Q: What does DFT (PBEsol) give for Ta$_{4}$GeSiN$_{2}$ in P$\bar{6}$m2?
A: The theoretical band gap is 0.00 eV.

Task: estimate the PBEsol+DMFT result for distrontium cuprate in Immm.
Answer: largest lasting moment of a d shell in the paramagnet 0.138 μB, largest instantaneous moment of a d shell 0.761 μB and mass enhancement of the quasiparticles 1.613

Task: estimate the LAK result for Ga$_{4}$S$_{4}$TeSe in Imm2 (remark: doubtful: it includes the strain energy of another functional's geometry).
Answer: formation energy -0.79 eV per atom

Q: What does PET-OMAD-S+D3(BJ) (machine-learned potential) give for Zn2Be3Te5 in I-4m2 (remark: without LO-TO splitting)?
A: The highest zone-center phonon frequency is 519 cm⁻¹.

Q: What does DFT (r2SCAN) give for Ba$_{2}$CuZnAl$_{2}$ in P$\bar{6}$m2?
A: The density of states within about 0.2 eV of the Fermi level is 0.913 states/eV per atom, the Drude plasma energy (mean over directions) is 4.250 eV, the Drude plasma energy (in the basal plane) is 5.092 eV, the resistivity times mean free path, ρλ (mean over directions) is 14.95 10⁻¹⁶ Ω m² and the resistivity times mean free path, ρλ (in the basal plane) is 10.80 10⁻¹⁶ Ω m².

Task: estimate the HISS result for MnTlAl$_{2}$ in I4/mmm (remark: not the ground state).
Answer: net magnetic moment 1.03 μB per atom

Q: What does AM05 give for Ag2In2SSeTe2 in C2, no. 5 (remark: doubtful: it includes the strain energy of another functional's geometry)?
A: The formation energy is -0.29 eV per atom.

Q: What does WC give for Cd$_{2}$Sn$_{3}$O$_{8}$ in C2/m?
A: The volume is 13.9 Å³ per atom.

Task: estimate the DFT (PBEsol) result for Ti$_{2}$NiGa in P4/mmm (remark: doubtful: two programs disagree under PBEsol).
Answer: resistivity times mean free path, ρλ (along c) 12.36 10⁻¹⁶ Ω m²

Task: estimate the PET-MAD-S 1.6 (machine-learned potential) result for KAgHfF6 in P312.
Answer: lowest optical phonon at the zone centre (negative if imaginary) 29.67 cm⁻¹

Q: What does DFT (PBEsol) give for Ca2MgPAs in Cmc21?
A: The bulk modulus is 50 GPa.

Task: estimate the hybrid DFT (HSE06) result for L12 Ni$_{3}$Ge (remark: doubtful: the average over energy may be far from the value at the Fermi level itself, and can even change the other way).
Answer: density of states within about 0.2 eV of the Fermi level 0.354 states/eV per atom

Q: What does DFT (r2SCAN) give for indium antimonide (under 3 GPa pressure) (remark: without LO-TO splitting)?
A: The highest zone-center phonon frequency is 189 cm⁻¹.
As measured, InSb (zinc blende, F-43m) at ambient pressure has a highest zone-centre phonon of 180 cm⁻¹ (Raman spectroscopy).

Task: estimate the DFT (PBEsol) result for PtAg in P$\bar{6}$m2.
Answer: formation energy -0.03 eV per atom

Task: estimate the PET-MAD-S 1.6 (machine-learned potential) result for YMoN$_{3}$ in Ama2.
Answer: formation energy -1.13 eV per atom

Q: What does DFT (r2SCAN) give for B11 TiAg in P4/nmm (ε_[110] = +2.4%, uniaxial)?
A: The lowest optical phonon at the zone centre (negative if imaginary) is 87.44 cm⁻¹.

Q: What does evGW0@PBEsol give for Li3AlGa2O6 in P-31m?
A: The theoretical band gap is 7.09 eV.

Q: What does rVV10 give for AlGaSnI$_{6}$ in R3 (under uniaxial strain of +1% in the [1$\bar{1}$00] direction, other dimensions fixed)?
A: The energy relative to the unstrained cell is 0.316 meV/atom and the uniaxial stress, positive in tension is 0.243 GPa.

Q: What does DFT (PBEsol) give for Y$_{3}$IrNi$_{2}$Al$_{3}$ in P$\bar{6}$2m?
A: The lowest optical phonon at the zone centre (negative if imaginary) is 92.81 cm⁻¹, the resistivity from phonons at 300 K (in the basal plane) is 84.85 μΩ cm, the resistivity from phonons at 300 K (along c) is 33.00 μΩ cm, the electron-phonon coupling constant λ is 0.561 and the electrons' mean free path at 300 K is 2.790 nm.

Task: estimate the DFT (PBEsol) result for BaAuO$_{2}$ in C2/m.
Answer: formation energy -1.52 eV per atom

Task: estimate the hybrid DFT (HSE06) result for alpha-PbO2-type germanium dioxide (biaxial ε$_{∥}$ = -1.5%, (001) plane).
Answer: theoretical smallest direct gap 4.251 eV
When unstrained GeO2 (rutile, P42/mnm) is measured, the band gap is 4.68 eV.

Task: estimate the hybrid DFT (HSE06) result for SrC2 in P42/mnm.
Answer: theoretical smallest direct gap 3.650 eV

Q: What does QSGW+BSE give for K$_{2}$LiAlH$_{6}$ in Fm$\bar{3}$m (under 4.5 GPa pressure)?
A: The refractive index at 589 nm with excitons is 1.845.

Task: estimate the hybrid DFT (HSE06) result for RbKSeS in P3m1.
Answer: formation energy -1.01 eV per atom